According to LDA (VWN), Sc5Pt4Sn in P4/mmm (+1.6% axial strain in the [100] direction) has a theoretical bandgap energy of 0.00 eV.

At the HSE12 level, BaFePtP2 in F222 shows a theoretical bandgap energy of 0.00 eV.

According to HSE06, Mg2ZnAs2 in Ibam (-3% axial strain in the [001] direction) has a theoretical bandgap energy of 0.40 eV.

At the HSE06 level, CuCa2GaTe4 in I-42m shows a theoretical bandgap energy of 1.66 eV.

According to TASK, MoS2 in P-6m2 (biaxially strained by +1.5% in the (0001) plane) has a theoretical bandgap energy of 0.98 eV.

At the evGW0@r2SCAN level, HfGeO4 in C2/m (fixed TiGeO4 cell) shows a theoretical bandgap energy of 6.35 eV.

According to TPSS, PbSi5 in Fmm2 (-3% axial strain in the [100] direction) has a theoretical bandgap energy of 0.00 eV.

According to GW (G₀W₀@HSE06), Ag2InF5 in Cmcm (+0.5% biaxial strain in the (010) plane) has a theoretical bandgap energy of 4.57 eV.

As measured, unstrained Ag2GeS3 (Cmc21) has a band gap of 2.04 eV (powder, UV-vis diffuse reflectance). According to HSE06, Ag2GeS3 in Cmc2_1 (biaxially strained by +1.6% in the (100) plane) has a theoretical bandgap energy of 1.62 eV.

Experiment gives unstrained ZnO (phase not stated) a band gap of 3.2 eV (near room temperature). At the HSEsol level, rock-salt ZnO (uniaxial ε_[111] = -1.5%, ε_⊥ = 0) shows a theoretical bandgap energy of 2.71 eV.

According to WC, CuAl8 in I4/mmm (+2% biaxial strain in the (001) plane, other dimensions held) has a theoretical bandgap energy of 0.00 eV.

As measured, In2O3 (Ia-3) has a band gap of 2.89 eV. According to LDA, In2O3 in Cmc2_1 has a theoretical bandgap energy of 1.08 eV.

At the PBEsol level, Zn2PbAs3 in Cm (remark: doubtful: it relaxed to a cell whose proportions differ from the given one's by over 8%) shows a theoretical bandgap energy of 0.00 eV.

According to r2SCAN+D3(BJ), Te2Se in R3m (biaxially strained by -1.2% in the (0001) plane) has a theoretical bandgap energy of 0.62 eV.

At the r²SCAN level, Zn7Cu in Fmmm (ε_biax = -4.5% in the (010) plane, all other strains zero) shows a theoretical bandgap energy of 0.00 eV.

At the HSE06 level, Ga3AlAs3Sb in R3m (+2.4% biaxial strain in the (0001) plane, other dimensions held) shows a theoretical bandgap energy of 0.48 eV.